First-principles data

W₃Ta₂TiAl₂ (space group Pm) was studied in DFT (LDA), where its theoretical band gap equals 0.00 eV.
Experiment gives C10H8 (P21/c) at ambient pressure a band gap of 5.0 eV (lower end of the quoted range of measured gaps). C₁₀H₈ (space group P2₁/c) (at 1.5 GPa) was studied in TASK, where its theoretical band gap equals 3.45 eV.
Within DFT-HSE06, ZrTi₂Zn₃ (space group P4/mmm) is found to have a theoretical band gap of 0.00 eV.
Zn₅HgSe₃Te₃ (space group P3m1) (+2.25% shear strain between [11-20] and [1-100]) was studied in B3LYP, where its theoretical band gap equals 1.39 eV.
Within DFT-HSE06, Au₂CdSiS₃Te (space group Cm) is found to have a theoretical band gap of 1.02 eV.
RbTaF6 (space group R-3m) was studied in DFT-HSE06, where its theoretical band gap equals 8.53 eV.
Zr3CuAs (space group Cmcm) was studied in DFT-HSE06 (remark: doubtful: it relaxed to a cell whose proportions differ from the given one's by over 8%), where its theoretical band gap equals 0.00 eV.
PbBiTe3 (space group P-31m) was studied in HSE06+D3(BJ), where its theoretical band gap equals 0.00 eV.
kesterite-type Cu₂ZnSnS₄ (at 4 GPa) was studied in DFT-r2SCAN, where its theoretical band gap equals 0.65 eV.
Within DFT-PBEsol, Mo2Zr2S5Te3 (space group P3m1) (on the lattice of Mo2W2S5Te3) is found to have a theoretical band gap of 0.00 eV.
K₂CuCl₃ (space group I4/mmm) was studied in HSEsol, where its theoretical band gap equals 3.04 eV.
In the lab, Li3PO4 (γ, Pnma) shows a band gap of 8.0 eV (single crystal). β-Li₃PO₄ was studied in DFT-HSE06, where its theoretical band gap equals 7.84 eV.